| formula | space group | system | functional | result | measured |
|---|---|---|---|---|---|
| Ru₂HfGe | Fm3̄m, No. 225 | - | r2SCAN+rVV10 | D_calc 12.65 g/cc; decomposition energy (negative if stable) -86 meV/atom; cohesive energy per atom 6.75 eV/atom | - |
| Pd₂I₃Br | C222₁, No. 20 | - | an optimally tuned hybrid with spin-orbit coupling | computed electronic band gap 2.11 eV | - |
| KNa₈V₃O₃S₉ | Cc, No. 9 | - | HSE | magnetic moment per atom 0.00 μB/atom | - |
| AlTiTe | P4/nmm | - | optB86b-vdW | atomic volume 19.8 Å^3/atom | - |
| Ca₂AlGeO₆ | P2₁/c, No. 14 | - | r2SCAN+rVV10 | transport spin polarization (negative if minority spins dominate) -98 %; r.m.s. velocity on the Fermi surface 2.17 10⁵ m/s; minimum plasma energy ħω_p over all directions 1.98 eV; resistivity × mean free path (ρλ) 28.0 10⁻¹⁶ Ω m²; resistivity–mean free path product along the most favorable axis 26.4 10⁻¹⁶ Ω m²; (ρλ)_max (worst axis) 29.3 10⁻¹⁶ Ω m² | - |
| BaB₄O₇ | Pnma, No. 62 | - | r²SCAN | D_calc 4.55 g/cc; decomposition energy (negative if stable) -13 meV/atom; cohesive energy per atom 6.70 eV/atom | BaB4O7 (monoclinic, P21/c): density 3.57 g/cm³ (single crystal) |
| KBa2P | R-3m | - | r²SCAN | D_calc 2.52 g/cc; decomposition energy (negative if stable) 3 meV/atom; cohesive energy per atom 2.85 eV/atom; total density of states (TDOS) at EF 0.50 per eV per atom | - |
| CsInSb₄ | Pnma, No. 62 | temperature: 300 | r²SCAN | maximum directional lattice thermal conductivity at room temperature from the Boltzmann transport equation with r2SCAN 2.62 W/m·K; isotropic average of the lattice thermal conductivity tensor at room temperature without isotopic disorder (phonon Boltzmann equation, r2SCAN meta-GGA) 1.25 W/m·K; fractional four-phonon contribution to the inverse lifetime of heat-carrying phonons at room temperature from Boltzmann transport theory at the r2SCAN level 17.5 %; r2SCAN BTE mean free path Λ50 at 50% thermal conductivity accumulation at room temperature 14.0 nm; lattice thermal conductivity κa at room temperature from r2SCAN BTE calculations 0.58 W/m·K; lattice contribution to the thermal conductivity along b at room temperature (Boltzmann transport, r2SCAN meta-GGA) 2.62 W/m·K | - |
| Sn₅TeS₄ | Cmc2₁, No. 36 | temperature: 600, bands: hse06, carriers: holes, doping: 19 | phonons at Γ and the response to a field (r2SCAN) | static dielectric constant used in AMSET 24.6; effective polar phonon frequency in energy units 26 meV | - |
| Na2SnGeI3Br3 | R3 | (0001) surface, another cut | r2SCAN+rVV10 | surface energy σ 0.17 J/m^2 | - |
| AgCu₂Sc₃Se₆ | P31m, No. 157 | - | HSE | computed smallest direct band-gap energy Eg,dir 2.34 eV | - |
| RbLi₂I₃ | Imm2, No. 44 | - | r2SCAN+rVV10 | magnetic moment per atom 0.00 μB/atom | - |
| Ti₃O₅ | C2/m, No. 12 | - | r²SCAN | atomic volume 10.6 Å^3/atom | Ti3O5 (Cmcm): volume 10.77 Å³/atom (diffraction) |
| CsPrCuTe₃ | Cmcm, No. 63 | (130) facet | r2SCAN+rVV10 | vacuum work function 4.76 eV | - |
| Ba₂Pb₂Ti₃GeO₁₂ | R3m, No. 160 | - | r2SCANh | electronic dielectric constant 5.55; min ω_opt(Γ) 27 cm-1; highest Γ-point phonon frequency including LO–TO splitting 804 cm-1 | - |
| CaNb₂O₆ | P3̄, No. 147 | (011̄1) facet | r²SCAN | surface energy σ 0.67 J/m^2 | - |
| Rb₄KTlCd₂Ga₂Se₈ | P2₁, No. 4 | - | r²SCAN | compression modulus 18 GPa | - |
| TlNbO₃ | R3m, No. 160 | - | r2SCAN+rVV10 | atomic volume 13.7 Å^3/atom | - |
| Ti₂V₃O₁₀ | Pmn2₁, No. 31 | - | r2SCAN+U | computed smallest direct band-gap energy Eg,dir 0.97 eV | - |
| ScZrTi | P6̄m2, No. 187 | - | r2SCAN+rVV10 | formation energy from the elements 0.07 eV/atom | - |
| Ge₂SeS | P2₁/m, No. 11 | start: r²SCAN | G0W0's levels and their symmetry (from r2SCAN, with HSE06's spin-orbit coupling) | G₀W₀ margin of the topological class 0.26 eV; E_inv (G0W0, negative for inverted bands) 0.26 eV | - |
| Sc₄NbOs₄Rh | P4/m, No. 83 | - | r²SCAN | computed electronic band gap 0.00 eV | - |
| Sc₅B₄N₃ | P3̄m1, No. 164 | - | r²SCAN | compression modulus 203 GPa | - |
| ThSi₃O₈ | C2/m, No. 12 | - | r²SCAN | D_calc 5.44 g/cc; decomposition energy (negative if stable) 146 meV/atom; cohesive energy per atom 6.73 eV/atom | - |